First-principles data

Mo2Nb3TaC3 [P3m1, trigonal] by GGA-PBEsol -> N(E) within ~0.2 eV of EF 0.405 states/eV per atom
CdZnTe2 [Cm], -3% biaxial strain in the (001) plane by HSE06@PBE -> calculated electronic band gap 1.6 eV
Ni [I4/mmm, tetragonal] by GGA-PBEsol -> crystallographic density Dx 9.297 g/cm³, mean nearest-neighbor separation 2.399 angstrom, cell parameter a 2.894 angstrom, unit-cell parameter c 2.503 angstrom, average of the 10 shortest interatomic distances from the Ni site 2.420 angstrom [experiment: Ni (fcc, Fm-3m): density = 8.9 g/cm³ (298 K)]
Ga3AlP2As2 [Pmm2], +2% uniaxial strain along [001] by HSE06@PBE -> calculated Eg (direct) 1.773 eV
Cu3Au-type Pt3Sc by r2SCAN+rVV10 -> bulk modulus 227 GPa
LiOH [P4/nmm, tetragonal] by PBE+D3(BJ) -> V/N 8 Å³ per atom [experiment: volume = 9.08 Å³/atom (diffraction)]
t-ZrO2, uniaxial [001] strain of +0.5% by PET-MAD-S 1.6 (machine-learned potential) -> V/N 11 Å³ per atom [experiment: unstrained ZrO2 (P42/nmc): volume = 11.13 Å³/atom (diffraction)]
AgRbO [I4/mmm, tetragonal] by LDA -> average electron effective mass 0.47 m_0
BN [Fmm2, orthorhombic], ε = +2% along [010], all other strain components zero by vdW-DF-cx -> strain energy Es 0.594 meV/atom, uniaxial stress (tension positive) 0.945 GPa
LaIrNiAs2 [P3221] by GGA-PBE -> maximum spin magnetic moment on a single atom 0.000 μ_B
Pb3SnRu2O9 [P4/mmm], +1.5% biaxial strain in the (110) plane by GGA-PBEsol (remark: doubtful: the average over energy may be far from the value at the Fermi level itself, and can even change the other way) -> N(E) within ~0.4 eV of EF 0.389 states/eV per atom, spin polarisation in the vicinity of the Fermi level -16.33 %
zinc-blende GaSb [F-43m], +1.5% uniaxial strain along [111] by LDA -> strain energy Es 1.795 meV/atom, uniaxial stress (tension positive) 1.496 GPa
YVCoAu [Amm2], at 10 GPa by GGA-PBEsol -> N(E) within ~0.2 eV of EF 0.704 states/eV per atom, mean Fermi velocity ⟨vF⟩ 2.182 10⁵ m/s
ordered In0.75Al0.25 [P4/mmm, tetragonal] by PET-OMAD-S (machine-learned potential) -> ΔEf 0.1 eV atom⁻¹
rhombohedral Bi, (0001) plane strained biaxially by -1% by GGA-PBEsol -> V/N 34 Å³ per atom [experiment: unstrained Bi (R-3m): volume = 35.38 Å³/atom (diffraction)]
GeZrO4 [Cmmm, orthorhombic] by GGA-PBE -> calculated Eg (direct) 1.444 eV
Sb4Se3Te3, sheet by r²SCAN -> cell parameter a 4.165 angstrom, lattice parameter b 7.220 angstrom, mean nearest-neighbor separation 2.906 angstrom, thickness t measured between outermost atomic centres 7.151 angstrom
Al2NP [P3m1, trigonal] by GGA-PBEsol -> V/N 15 Å³ per atom
ordered Cd0.5Mg0.5Te [P-4m2, tetragonal] by r2SCAN+SOC (remark: doubtful: it includes the strain energy of another functional's geometry) -> ΔEf -0.8 eV atom⁻¹
Zn7S4Se3 [R3m, rhombohedral], (0001) plane strained biaxially by +0.75% by GGA-PBEsol -> strain energy Es 0.870 meV/atom, mean in-plane stress σ∥ (positive = tensile) 1.012 GPa
Mg4As2BrCl [P2/m, monoclinic] by GGA-PBE -> G_Hill 20.51 GPa, modulus of elasticity (Hill average) 53.77 GPa, Poisson's ratio (Voigt–Reuss–Hill average) 0.311, polycrystalline longitudinal elastic wave velocity vl 4.762 km/s, isotropic aggregate VS 2.495 km/s, Debye temperature ΘD from the average sound velocity 292.9 K
GaScSi2O7 [C2, monoclinic] by SevenNet-l3i5 (machine-learned potential) -> V/N 11 Å³ per atom
K2BaS2 [P-3m1, trigonal] by PET-OMAD-S+D3(BJ) (machine-learned potential) -> ΔEf -1.6 eV atom⁻¹
Ti2Sc2Se7 [C2/m, monoclinic] by vdW-DF2 -> calculated electronic band gap 0.7 eV
monoclinic NbAlO4, uniaxial [100] strain of +1% by HSE06@PBE -> calculated electronic band gap 5.7 eV
NbNiAl2 [I-4m2], -1.5% biaxial strain in the (001) plane by GGA-PBE (remark: without LO-TO splitting) -> maximum zone-center phonon frequency (no LO-TO splitting) 381 cm^-1
WMoS2Se2, sheet, +1.6% biaxial strain in its plane by PET-OMat-S (machine-learned potential) -> strain energy Es 6.671 meV/atom, mean normal membrane stress (tension positive) 2.134 N/m
CuOsCa2O6 [Fm-3m], on the lattice of LiOsCa2O6 by GGA-PBE -> mean nearest-neighbor separation 2.076 angstrom, average of the 6 shortest interatomic distances from the Cu site 1.961 angstrom
OsMgO3 [R-3, rhombohedral] by GGA-PBEsol -> N(E) within ~0.2 eV of EF 0.501 states/eV per atom, spin polarisation in the vicinity of the Fermi level 44.10 %, maximum spin magnetic moment on a single atom 0.530 μ_B
Sn3ZnO4 [Pmm2], Pmm2 order with 45% unlike pairs by r2SCAN+D3(BJ)-ATM -> energy per atom referenced to the Pmm2-ordered phase with 35% unlike pairs 0.000 meV/atom
ordered ZnTe0.75Se0.25 [P-43m, cubic] by GGA-PBEsol (remark: doubtful) -> average high-frequency dielectric constant 8.930, polarization-averaged long-wavelength refractive index 2.988
In3GaP4 [Amm2], +1.5% biaxial strain in the (001) plane, other dimensions held by GGA-PBEsol -> average electron effective mass 0.05 m_0